Computed values

1. magnesium cadmium zinc oxide (MgCdZnO3) (P-3m1): GW (G0W0@PBE) theoretical energy gap 2.2 eV
2. alpha-Ti3AlC2, +1% biaxial strain in the (0001) plane: r²SCAN theoretical energy gap 0.0 eV [experiment: unstrained Ti3AlC2 (MAX phase, P63/mmc): band gap 0 eV (a metal, no gap)]
3. ordered Hg2Sn0.5Ge0.5Se4 (C2), +3.6% uniaxial strain along [010]: PBE+rVV10L theoretical energy gap 0.3 eV
4. GeSiN2O (Cc), +3% biaxial strain in the (001) plane, other dimensions held: PBE0@PBE theoretical energy gap 5.3 eV
5. GaAl2BP4 (P3m1): PBE0@PBE theoretical energy gap 2.2 eV
6. Sn2VTe3S2Se (P3m1): PBE+D3(BJ) theoretical energy gap 0.0 eV
7. scandium nitride (ScN) (P6_3/mmc): DFT-LDA theoretical energy gap 0.2 eV [experiment: ScN (Fm-3m): band gap 0.9 eV]
8. α-Cs3Sb2Cl9 (P321), -0.75% biaxial strain in the (11-20) plane: PBE0@PBE theoretical energy gap 3.7 eV [experiment: unstrained Cs3Sb2Cl9 (P321): optical gap 2.86 eV (single crystal, 295 K, UV-vis absorption edge)]
9. ordered InP0.5As0.5 (P3m1): GGA-PBEsol (remark: doubtful: so small a gap may close between the k-points) theoretical energy gap 0.1 eV
10. Al2PAs (Pm), -0.8% uniaxial strain along [010]: HSE06@PBE theoretical energy gap 1.9 eV
11. HgZnTe2 (P3m1): PBE0 theoretical energy gap 1.4 eV
12. Nb3WO8 (P2/m), +2% biaxial strain in the (001) plane: SCAN theoretical energy gap 0.0 eV
13. RbSrLaTeO6 (F-43m), at 1.5 GPa: GGA-PBE theoretical energy gap 3.2 eV
14. Mg2HfGeO6 (R3), +2.25% biaxial strain in the (0001) plane: HSE06@PBE theoretical energy gap 5.0 eV
15. ordered Cd0.25Zn0.75S0.75Te0.25 (P3m1): HSE06@PBE theoretical energy gap 1.0 eV
16. M'-YTaO4 (P2/c), +1.2% biaxial strain in the (001) plane: GGA-PBEsol theoretical energy gap 4.0 eV [experiment: YTaO4 (P2/c): optical gap 5.1 eV (at an unstated temperature, from absorption and luminescence, on a powder)]